The (11-20) surface of InAlPSb (space group R3m) (10.8 Å film) was studied in r²SCAN, where its VBM depth below vacuum equals 5.23 eV.

Within GGA-PBE, the (100) surface of Cd3F2Br4 (space group I4/mmm) (16.2 Å film) is found to have a VBM depth below vacuum of 7.15 eV.

Within GGA-PBEsol, a (11-20)-oriented surface of C2SiTi (space group P3m1) (t_film = 6.5 Å) is found to have a VBM depth below vacuum of 4.32 eV.

Within HSE06@PBE, a (100)-oriented surface of rutile-type magnesium fluoride (t_film = 7.0 Å) is found to have a VBM depth below vacuum of 11.32 eV.

Within PBE+D4, a (010)-oriented surface of alpha-bismuth(III) oxide (t_film = 4.0 Å) is found to have a VBM depth below vacuum of 5.26 eV.

A sheet of Sn2GeSe6 (space group C2/m) (2 layers) was studied in HSE06@PBE, where its VBM depth below vacuum equals 6.25 eV.

The (010) surface of CdP4 (space group P21/c) (5.1 Å film) was studied in HSE (remark: doubtful: the cells may differ in a second way, such as a distortion that only some of them made, so their differences needn't come from the stated change), where its VBM depth below vacuum equals 5.39 eV.

Within GGA-PBE, the (0001) surface of hexagonal diamond Si (space group P63/mmc) (12.6 Å film, hydrogen-capped) is found to have a VBM depth below vacuum of 4.58 eV.

The (010) surface of GaAl2P3 (space group Imm2) (11.6 Å film) was studied in r²SCAN, where its VBM depth below vacuum equals 5.83 eV.

A (010)-oriented surface of AlGaSe3 (space group Cm) (t_film = 3.8 Å) was studied in vdW-DF, where its VBM depth below vacuum equals 5.02 eV.

A sheet of ordered TlCl0.5I0.5 (space group Amm2) (2L) was studied in HSE06@PBE (remark: doubtful), where its VBM depth below vacuum equals 5.21 eV.

Within r²SCAN, a sheet of PtS7SeZr3 is found to have a VBM depth below vacuum of 6.48 eV.

A (11-20)-oriented surface of CGeSi2 (space group P3m1) (t_film = 6.8 Å) was studied in MS2, where its VBM depth below vacuum equals 4.59 eV.

Within WC, a (111)-oriented surface of cubic cesium zirconium iodide (t_film = 20.0 Å) is found to have a VBM depth below vacuum of 5.51 eV.

A (10-10)-oriented surface of layered hexagonal aluminum nitride (space group P63/mmc) (t_film = 8.6 Å) was studied in r²SCAN, where its VBM depth below vacuum equals 4.93 eV. Measurements on AlN (P63mc) find an ionisation energy of 9.5 eV (air-exposed epitaxial film, unchanged after sputter and anneal, synchrotron ARUPS).

Within RPBE, a (11-20) film of germanium monotelluride (ca. 10 Å thick, outermost germanium exchanged for lead) is found to have a VBM depth below vacuum of 3.78 eV.

The (100) surface of HfTiO4 (space group I-4m2) (5.9 Å film) was studied in GGA-PBE, where its VBM depth below vacuum equals 6.63 eV.

A (010)-oriented surface of α-lead(II) fluoride (t_film = 7.8 Å) was studied in HSE, where its VBM depth below vacuum equals 7.68 eV.

The (100) surface of YSc2Al2N5 (space group C2/m) (9.2 Å film) was studied in GGA-PBE, where its VBM depth below vacuum equals 5.00 eV.

A (10-10)-oriented surface of AlInO3 (space group P63/mmc) (t_film = 11.3 Å) was studied in PBE+D3(BJ), where its VBM depth below vacuum equals 5.57 eV.

The (100) surface of alpha-cristobalite SiO2 (space group P41212) (5.0 Å film) was studied in HSE, where its VBM depth below vacuum equals 9.91 eV. As measured, SiO2 (amorphous) has an ionisation energy of 9.4 eV.

Within GGA-PBE, a (001)-oriented surface of zinc metastannate (space group C2/m) (t_film = 12.0 Å) is found to have a VBM depth below vacuum of 7.66 eV.

Within revPBE, a (110)-oriented surface of zinc-blende gallium(III) phosphide (t_film = 15.6 Å) is found to have a VBM depth below vacuum of 5.27 eV. When it is measured, the ionisation energy is 5.95 eV ((110) face).

A (010)-oriented surface of ordered Cs0.8Rb0.2F (space group C2/m) (t_film = 6.4 Å) was studied in GGA-PBE, where its VBM depth below vacuum equals 4.93 eV.